DFT (PBEsol) gives CaHfIrO6Sr (space group I-4, #82) (+2.25% uniaxial strain along [100]) a V/N of 12.5 Å³/atom.
GW (G0W0 from PBEsol) gives α-quartz-type carbon dioxide (at 5 GPa) a calculated energy band gap of 9.15 eV.
DFT (PBE) predicts that O9Pb3Ti2Zr (space group P4mm, #99) has a c13 of 51.28 GPa, a c33 of 37.61 GPa and a c44 of 27.22 GPa.
DFT (PBEsol) gives AsS3Tl3 (space group R3m, #160) (+6.75% shear strain between [0001] and [11-20]) (remark: doubtful) a static relative permittivity of 25.5.
PBEsol+D3 predicts that an atomically thin sheet of BrPZn2 (+1.5% uniaxial strain along a shortest lattice vector, other dimensions held) (remark: doubtful) has an E_vac − E_CBM of 3.87 eV.
DFT (PBEsol) predicts that AlN3Nb4 (space group P6_3/mmc, #194) has a V/N of 12.2 Å³/atom.
DFT-LDA gives ordered In0.5Ga0.5Bi (space group P-4m2, #115) (remark: doubtful) a density of states within about 0.2 eV of the Fermi energy of 0.087 states/eV per atom.
r2SCAN meta-GGA predicts that GePb (space group P6_3mc, #186) (on the lattice of SnGe) has a density of states within about 0.2 eV of the Fermi energy of 0.080 states/eV per atom.
GW (G0W0 from PBE) gives InNa2O4Sc (space group P-3m1, #164) (on the lattice of Cu2InScO4) a calculated lowest direct bandgap of 2.903 eV.
DFT (PBE) gives beta-diniobium nitride (space group P-31m, #162) a density of states within about 0.2 eV of the Fermi energy of 0.406 states/eV per atom.
DFT (PBEsol) gives Co3Sn2Te2 (space group R-3m, #166) a ρ of 8.871 g/cc, a ⟨dNN⟩ of 2.529 Å, a unit-cell parameter a of 5.430 Å, a c of 14.72 Å and a ⟨d⟩ from the Te site to its 3 NNs of 2.415 Å.
r2SCAN meta-GGA predicts that CoCuNb6 (space group Pm-3, #200) (-0.8% uniaxial strain along [001]) has a ρ of 8.673 g/cc, a ⟨dNN⟩ of 2.581 Å, a shortest center-to-vertex distance in the Nb coordination polyhedron of 2.486 Å, a longest Nb–X distance (X = first-shell neighbor) of 3.109 Å and a ⟨ε⊥⟩ of 0.179 %.
DFT (PBEsol) predicts that antifluorite potassium selenide (+3% biaxial strain in the (001) plane, other dimensions held) has a total energy per atom referenced to zero strain of 7.857 meV per atom and an average in-plane stress (tensile positive) of 1.105 GPa.
HSE06@PBE gives AlInO3 (space group R3c, #161) (+1% biaxial strain in the (10-10) plane) a calculated lowest direct bandgap of 3.735 eV.
DFT (PBE) predicts that BInP2 (space group R3m, #160) (+3% biaxial strain in the (10-10) plane) has a unit-cell parameter a of 3.658 Å, a c of 38.87 Å, a ρ of 4.049 g/cc, a ⟨dNN⟩ of 2.191 Å, a shortest center-to-vertex distance in the In coordination polyhedron of 2.477 Å and a longest In–X distance (X = first-shell neighbor) of 2.636 Å.
r2SCAN meta-GGA gives NTiW (space group P3m1, #156) a V/N of 12.1 Å³/atom.
PET-MAD-S 1.6 (machine-learned potential) gives AgInSe4Zn2 (space group Pm, #6) (-3.6% biaxial strain in the (001) plane) a total energy per atom referenced to zero strain of 16.97 meV per atom and an average in-plane stress (tensile positive) of -3.037 GPa.
RPBE predicts that ordered GeZr0.5Ti0.5O3 (space group P4mm, #99) (remark: doubtful: it includes the strain energy of another functional's geometry) has a ΔEf of -2.00 eV/atom.
SevenNet-0+D3(BJ) (machine-learned potential) gives CuPt-ordered In0.5Ga0.5As a ΔEf of -0.22 eV/atom.
revPBE predicts that ordered Mg0.5Cd0.5Sc2Al (space group R-3m, #166) has a calculated energy band gap of 0.00 eV.
PET-OMat-S (machine-learned potential) gives Ge4MoV (space group Pmc2_1, #26) a K0 of 139 GPa.
HSE06@PBE predicts that orthorhombic MgGeN2 (space group Pna21) (-1.5% uniaxial strain along [001]) has a calculated energy band gap of 4.06 eV. Experiment gives MgGeN2 (Pna21) a band gap of 4.28 eV (film, optical transmittance).
DFT (PBE) predicts that Co2NiSi6 (space group I4/mmm, #139) (-2% uniaxial strain along [100]) (remark: without LO-TO splitting) has a highest phonon wavenumber at q = 0 (without LO–TO splitting) of 392 cm⁻¹.
LDA (VWN) gives O3Pb2SSr2 (space group Fmm2, #42) a directional harmonic mean hole mass ⟨1/mh*⟩⁻¹ of 0.295 m_0.